Simulation summary

compound	space group	case	method	remark	result	experiment
K$_3$Pd$_8$Hg	#160	hydrogen in an interstitial position (H$_{\mathrm{i}}$)	BEEF-vdW	-	binding energy of one added H atom 0.40 eV; volume that one added H atom takes up 6.1 Å³; change of the cell's net moment with one H atom added 0.00 μB	-
NaLi$_6$Pb$_8$Cl$_{24}$	#2	-	HSEsol	-	calculated band gap 2.06 eV	-
Ba$_2$Nb$_4$O$_7$	#123	-	r2SCAN	-	formation energy -2.68 eV per atom	-
Cs$_2$HgSnS$_4$	#2	-	r2SCAN+rVV10	-	bulk modulus 11 GPa	-
ordered Mg$_{0.5}$Cd$_{0.5}$Se$_{0.375}$S$_{0.625}$	#115	-	LAK	-	volume 25.8 Å³ per atom	-
Hg₂CdTeSeS	Cc, monoclinic	-	r2SCAN	-	volume 29.9 Å³ per atom	-
Sc$_2$(SeO$_3$)$_3$	#176	-	r2SCAN+rVV10	-	volume 15.2 Å³ per atom	volume = 15.68 Å³/atom (diffraction)
Co$_2$OsAl$_3$	#164	-	r2SCAN	-	bulk modulus 206 GPa	-
Li3La3W2O12	Ia-3d	-	r2SCAN	-	magnetic moment 0.00 μB per atom	-
La$_2$SiC	#63	-	r2SCAN	-	calculated band gap 0.00 eV	-
Sc$_5$PdGe$_2$	#63	-	r2SCAN	-	magnetic moment 0.00 μB per atom	-
Cs$_{24}$Th$_{11}$TiSe$_{36}$	#8	-	HSEsol	-	magnetic moment 0.00 μB per atom	-
Ho$_3$TaO$_7$	#1	-	r2SCAN	-	density 9.27 g/cm³; energy above competing phases 18 meV/atom	-
Hf3NiPt2	Cmcm	(113) surface, no spin	r2SCAN	-	surface energy 1.77 J/m²	-
wurtzite CuI	#186	hydrogen in an interstitial position (H$_{\mathrm{i}}$)	r2SCAN+rVV10, against HSE06's band edges	-	defect's acceptor level, above the valence-band top 1.07 eV; defect's deepest level, from the nearer band edge 1.07 eV; formation energy of interstitial H⁺ at the valence-band top 1.73 eV	-
scheelite-type LaAsO$_4$	-	-	HSE06	-	calculated least direct gap 6.28 eV	-
Li$_2$ZnGeSe$_2$S$_2$	#31	-	r2SCAN+rVV10	-	magnetic moment 0.00 μB per atom	-
NaCuBeSnS$_4$	#82	-	r2SCANh	-	magnetic moment 0.00 μB per atom	-
fluorite-type CoSi$_2$	#225	isolated Ga impurity	r2SCAN	-	heat of solution of Ga 0.51 eV; heat of solution of Ga at saturation 0.51 eV; change of volume by one atom of Ga 3.3 Å³; excess of the heat at saturation over that from the element 0.00 eV	-
InGa$_{14}$SnO$_{24}$	#1	-	r2SCANh	-	formation energy -2.03 eV per atom	-
Na4CuCl5	P3m1	-	r2SCAN	-	formation energy -1.76 eV per atom	-
Sc4RhSn4	C2/m	-	r2SCAN	-	density 6.24 g/cm³; energy above competing phases 50 meV/atom; cohesive energy 4.56 eV/atom; states at Fermi level 0.54 per eV per atom	-
CoIr4Zn2SiB2	P4/mbm	interstitial H	r2SCAN	-	binding energy of one added H atom -0.85 eV; volume that one added H atom takes up 3.4 Å³; change of the cell's net moment with one H atom added 0.02 μB	-
TaNbO$_5$(311) surface	#8	-	r2SCAN+rVV10	-	surface energy 0.97 J/m²	-
Ba$_2$Pd	#164	-	r2SCAN	-	shear modulus 6 GPa; Young's modulus 15 GPa	-
CrVO2F6	Cm	-	r2SCAN+rVV10	the magnetic order is undecided	largest atomic moment 0.80 μB; magnetisation 0.09 T	-
Ti5S6	P-3m1	-	HSE06	-	calculated band gap 0.00 eV	-
YZrAs$_2$	#227	-	r2SCAN	-	elongation of the equilibrium shape 1; flatness of the equilibrium shape 1; share of the equilibrium shape on its main form of face 100 %; mean surface energy of the equilibrium shape 0.72 J/m²; formation energy of a 5 nm particle -1.399 eV per atom	-
Cr$_2$Sn$_3$O$_8$(P$_2$O$_7$)$_2$	#2	-	r2SCAN+rVV10	-	density 3.74 g/cm³; energy above competing phases 15 meV/atom; cohesive energy 5.14 eV/atom	-
BaMgSn	#129	-	PBEsol	-	magnetic moment 0.00 μB per atom	-
Rb$_2$PdPtS$_3$	#69	-	r2SCAN+rVV10	-	formation energy -0.91 eV per atom	-
Rb$_3$Ba$_{10}$Cu$_2$Nb$_{15}$O$_{50}$	#10	-	r2SCAN	-	volume 15.0 Å³ per atom	-